compound, space group, method, cell volume per atom [Å^3/atom], observed
intermetallic Ti2Ga, #194, "PET-OMATPES (a learned potential that was trained on r²SCAN), at its own relaxed structure and not DFT's", 16.0, volume = 16.15 Å³/atom (diffraction)
L12 YbIn3, -, AM05, 23.7, volume = 24.51 Å³/atom (diffraction)
orthorhombic ZnSb, Pbca, PBE, 25.2, volume = 24.41 Å³/atom (diffraction)
hexagonal lanthanum oxysulphide, -, vdW-DF3-opt2, 19.5, volume = 19.70 Å³/atom (diffraction)
Ba3Ho2P4S16, Pbcn, optB88-vdW, 24.8, "volume = 24.58 Å³/atom (293 K, diffraction)"
RbY(TeO3)2, #62, r²SCAN, 18.2, "volume = 17.90 Å³/atom (298 K, diffraction)"
trigonal Se, P3221, r²SCAN, 29.3, volume = 26.10 Å³/atom (diffraction)
K2FeGe3Se8, #4, r²SCAN+rVV10, 28.2, "volume = 28.22 Å³/atom (153 K, diffraction)"
thallium tetrathiophosphate, #62, vdW-DF-cx, 26.1, volume = 26.53 Å³/atom (diffraction)
calcium tantalum oxynitride, #26, AM05, 12.2, -
lithiophilite (LMP), -, PBE0, 10.8, volume = 10.81 Å³/atom (diffraction)
Nd3Ga3Ge2O10S3, #190, PBEsol, 15.2, -
zinc blende gallium(III) phosphide, #216, BEEF-vdW, 21.1, volume = 20.24 Å³/atom (diffraction)
1:2 ordered perovskite barium magnesium tantalum oxide, -, B3LYP, 14.1, volume = 13.65 Å³/atom (diffraction)
chromium(III) sulphate, #148, BLYP, 13.3, volume = 12.30 Å³/atom (diffraction)
ottemannite ditin trisulfide, -, "PET-MAD (a learned potential that was trained on r²SCAN), at its own relaxed structure and not DFT's", 24.6, volume = 23.28 Å³/atom (diffraction)